Experimentally, NbC (Fm-3m) at ambient pressure has a volume of 11.16 Å³/atom (diffraction). When NbC (F-43m) (at 10 GPa) is calculated with WC, the volume per atom is 13.3 Å³/atom. As measured, SnO2 (tetragonal, P42/mnm) has a formation enthalpy of -580.7 kJ/mol, or -2.006 eV/atom (298 K). We ran DFT (r2SCAN) on tetragonal SnO2 (I-42d) and found that its heat of formation is -1.40 eV/atom. When NbN (hexagonal epsilon-NbN, P63/mmc) is measured, the shear modulus is 200.5 GPa (ceramic, 300 K, ultrasonic interferometry). When NbN (hexagonal) is measured, the Young's modulus is 480 GPa. We ran DFT (PBE) on NbN (I41md) and found that its arithmetic mean of the Voigt and Reuss shear moduli is 232.1 GPa, its modulus of elasticity (Hill average) is 558.4 GPa, its elastic stiffness constant C11 is 687.1 GPa, its elastic stiffness constant C12 is 141.8 GPa and its elastic stiffness constant C13 is 139.4 GPa. We ran WC+SOC on B2 RuAl (Pm-3m) and found that its electronic density of states near the Fermi level (within about 0.2 eV) is 0.770 states/eV per atom and its average vF is 5.592 10⁵ m/s. When monoclinic AlBN2 (Cm) (+1.5% uniaxial strain along [010]) is calculated with CHGNet 0.3.0 (machine-learned potential), the total energy per atom referenced to zero strain is 2.322 meV atom⁻¹ and the stress along the uniaxial loading direction (positive for tension) is 5.724 GPa. We ran DFT (PBE) on TaV2CN2 (Amm2) (on the lattice of TaW2CN2) and found that its electronic density of states near the Fermi level (within about 0.2 eV) is 0.697 states/eV per atom. When orthorhombic MgSiN2 (Pna21) (-3% biaxial strain in the (100) plane, other dimensions held) is calculated with DFT (PBEsol), the hole effective mass mh* harmonically averaged over directions is 1.374 m0, the total energy per atom referenced to zero strain is 27.64 meV atom⁻¹ and the mean in-plane stress σ∥ (positive = tensile) is -14.46 GPa. When hexagonal La2O2S (+2.4% uniaxial strain along [0001]) is calculated with HSE06@PBE, the calculated electronic band gap is 4.35 eV. We ran DFT-LDA on trigonal SiSn (P-3m1) and found that its electronic density of states near the Fermi level (within about 0.2 eV) is 0.307 states/eV per atom. When tetragonal Sn2SSe (P4/mmm) is calculated with DFT-LDA, the mass density is 5.912 g/cm³, the average nearest-neighbor distance ⟨dNN⟩ is 2.903 angstrom, the unit-cell parameter a is 4.105 angstrom, the lattice constant c is 5.807 angstrom and the mean Sn-site bond distance (CN = 6) is 2.903 angstrom. When Mo2SiGe3 (Pm) is calculated with DFT (PBE), the electronic density of states near the Fermi level (within about 0.4 eV) is 0.132 states/eV per atom. We ran DFT (PBEsol) on Rb2Pd3Se4 (Fddd) (+0.75% biaxial strain in the (001) plane) and found that its total energy per atom referenced to zero strain is 0.534 meV atom⁻¹ and its mean in-plane stress σ∥ (positive = tensile) is 0.450 GPa. When orthorhombic InGaAlSb3 (Imm2) (-1% biaxial strain in the (100) plane) is calculated with LAK, the calculated smallest valence-to-conduction band gap at the same k-point is 0.829 eV. As measured, GeO2 (P42/mnm) has a volume of 9.22 Å³/atom (diffraction). We ran DFT (PBEsol) on α-cristobalite GeO2 and found that its volume per atom is 14.9 Å³/atom. We ran DFT (r2SCAN) on a two-dimensional structure of InGaSSe (-1% biaxial strain in its plane) and found that its average nearest-neighbor distance ⟨dNN⟩ is 2.439 angstrom, its vertical distance between the top and bottom atoms is 5.205 angstrom, its shortest S–neighbor distance in the first coordination shell is 2.347 angstrom and its first-shell S bond distance (max.) is 2.546 angstrom. We ran DFT-LDA on hexagonal HfVN2 (P-6m2) (+2.4% biaxial strain in the (0001) plane) and found that its electronic density of states near the Fermi level (within about 0.2 eV) is 0.559 states/eV per atom, its average vF is 3.138 10⁵ m/s, its total energy per atom referenced to zero strain is 20.91 meV atom⁻¹ and its mean in-plane stress σ∥ (positive = tensile) is 13.50 GPa. We ran r2SCAN+D3(BJ) on orthorhombic K2CuAs (Cmcm) (at 1.5 GPa) and found that its hole effective mass mh* harmonically averaged over directions is 2.035 m0. When a two-dimensional structure of ZrTiSnSe6 (+1.2% biaxial strain in its plane) is calculated with DFT (PBEsol) (remark: doubtful: the gap is so narrow that the bands may be inverted), the hole effective mass mh* harmonically averaged over directions is 0.281 m0. We ran DFT (r2SCAN) on monoclinic TiTa3Nb2C3 (Cm) and found that its heat of formation is -0.70 eV/atom. We ran MACE-MPA-0 (machine-learned potential) on orthorhombic CrNbO4 (Cmmm) and found that its lowest zone-center optical phonon frequency (negative if imaginary) is -82.99 cm⁻¹. We ran PET-OMat-S (machine-learned potential) on CuAu-ordered Ga2SbAs (-0.8% biaxial strain in the (100) plane) and found that its total energy per atom referenced to zero strain is 1.239 meV atom⁻¹ and its mean in-plane stress σ∥ (positive = tensile) is -0.925 GPa. In the lab, unstrained Ga2O3 (monoclinic, C2/m) shows a band gap of 4.9 eV. We ran PBE0@PBE on monoclinic Ga2O3 (+4.5% biaxial strain in the (001) plane) and found that its calculated electronic band gap is 3.92 eV. When orthorhombic HfZrMo2N4 (Pmm2) (-1% biaxial strain in the (001) plane) is calculated with DFT (r2SCAN), the electronic density of states near the Fermi level (within about 0.2 eV) is 0.242 states/eV per atom, the total energy per atom referenced to zero strain is 4.625 meV atom⁻¹ and the mean in-plane stress σ∥ (positive = tensile) is -6.745 GPa. When rhombohedral YAlO3 (R-3c) (at 2.5 GPa) is calculated with PET-MAD-S 1.6 (machine-learned potential), the lowest zone-center optical phonon frequency (negative if imaginary) is 43.35 cm⁻¹. When orthorhombic Sr2SnS4 (Ama2) (-1% uniaxial strain along [100]) is calculated with DFT (r2SCAN), the first-shell S bond distance (max.) is 2.426 angstrom and the mean transverse strain ε_trans is 0.340 %. When orthorhombic MnTa (Cmmm) is calculated with DFT (PBEsol), the mass density is 13.82 g/cm³, the average nearest-neighbor distance ⟨dNN⟩ is 2.537 angstrom, the unit-cell parameter a is 3.129 angstrom, the b-axis lattice constant is 4.535 angstrom, the lattice constant c is 3.994 angstrom and the mean Mn-site bond distance (CN = 8) is 2.646 angstrom. When hexagonal AgHgN (P-6m2) is calculated with DFT-LDA, the heat of formation is 0.58 eV/atom. When trigonal MgZn2O3 (P3m1) (P3m1 order with 33% unlike pairs) is calculated with BLYP, the volume per atom is 12.7 Å³/atom. We ran SevenNet-0 (machine-learned potential) on tetragonal Sr2RuNbO6 (P4/mmm) and found that its elastic stiffness constant C44 is 48.42 GPa. We ran DFT (PBE) on a two-dimensional structure of VReSe2S2 (+0.5% uniaxial strain in its plane, at right angles to a shortest lattice vector) (remark: doubtful) and found that its electron affinity (EA) is 4.31 eV. When NbCu (P4/nmm) is calculated with DFT (PBE), the electronic density of states near the Fermi level (within about 0.2 eV) is 0.988 states/eV per atom and the average vF is 3.070 10⁵ m/s. We ran PBE+U on monoclinic Sr2Ni7Cd3O14 (C2/m) and found that its unit-cell parameter a is 11.71 angstrom, its b-axis lattice constant is 5.786 angstrom, its lattice constant c is 9.404 angstrom and its lattice angle β of the conventional cell is 91.90 deg.